Experiment gives RuP2 (Pnnm) a volume of 14.42 Å³/atom (diffraction). At the PET-MAD-S 1.6+D3(BJ) (machine-learned potential) level, marcasite-type RuP$_{2}$ in Pnnm, orthorhombic shows an average volume per atom of 14.3 Å³/atom.

According to PBEsol, In$_{2}$GaSb$_{3}$ in P3m1, trigonal (+2% biaxial strain in the (0001) plane) has an average volume per atom of 33.5 Å³/atom.

Experiment gives unstrained SiO2 (P6222) a volume of 13.23 Å³/atom (diffraction). According to non-SCC DFTB (tight binding), SiO$_{2}$ in P6$_{4}$22, hexagonal (+0.5% uniaxial strain along [11-20]) has an average volume per atom of 13.0 Å³/atom.

According to r2SCAN+rVV10, TaMoO$_{4}$ in P$\bar{4}$2$_{1}$m, tetragonal (remark: doubtful: it includes the strain energy of another functional's geometry) has a formation enthalpy of -2.55 eV per atom.

At the MACE-MPA-0 (machine-learned potential) level, CdZn$_{3}$S$_{4}$ in P3m1, trigonal shows an average volume per atom of 21.7 Å³/atom.

According to LAK, TiNbC$_{2}$ in R$\bar{3}$m, rhombohedral (+5.4% shear strain between [1-100] and [11-20]) has a computed band gap of 0.00 eV.

According to WC, Zr$_{2}$FeB$_{2}$ in P4/mbm, tetragonal (+3.6% shear strain between [001] and [100]) has a total magnetic moment per atom of 0.05 μ_B/atom.

According to SevenNet-l3i5 (machine-learned potential), LiNbBr$_{3}$ in P6$_{3}$/mmc, hexagonal (remark: doubtful: it relaxed to a cell whose proportions differ from the given one's by over 8%) has a G$_{VRH}$ of 1.79 GPa, an E$_{Hill}$ of 5.21 GPa, an elastic stiffness c11 of 39.09 GPa, an elastic stiffness c12 of 33.50 GPa, an elastic stiffness c13 of 15.20 GPa and an elastic stiffness c33 of 16.33 GPa.

According to PBEsol+D3, Mg$_{2}$ZnO$_{3}$ in P$\bar{3}$m1, trigonal (+1% biaxial strain in the (11-20) plane) has a m$_{e}$* of 0.30 m_0.

At the HSE06@PBE level, tetragonal LiInO$_{2}$ shows a computed min. direct gap of 4.031 eV.

At the PBEsol level, B2 WMo in Pm$\bar{3}$m, cubic (-1.5% uniaxial strain along [111]) shows a lowest optical phonon frequency at Γ (imaginary shown as negative) of 186.0 1/cm.

As measured, unstrained TaVO5 (Pnma) has a volume of 16.19 Å³/atom (diffraction). According to PBEsol, TaVO$_{5}$ in Pnma, orthorhombic (-1.2% biaxial strain in the (001) plane) has an average volume per atom of 16.4 Å³/atom.

According to PET-OMat-S (machine-learned potential), beta1-Cu$_{3}$Al in Fm$\bar{3}$m, cubic has an average volume per atom of 12.4 Å³/atom.

At the PBE level, BaPbZr$_{2}$O$_{6}$ in Pmm2, orthorhombic (+6.75% shear strain between [001] and [100]) shows an energy relative to the unstrained structure of 11.54 meV/atom and a shear stress of 3.811 GPa.

According to PBEsol, MgGeN$_{2}$ in I$\bar{4}$2d, tetragonal has an average volume per atom of 11.8 Å³/atom.

At the rev-vdW-DF2 level, CuMgO₂ in P4mm shows an average volume per atom of 13.1 Å³/atom.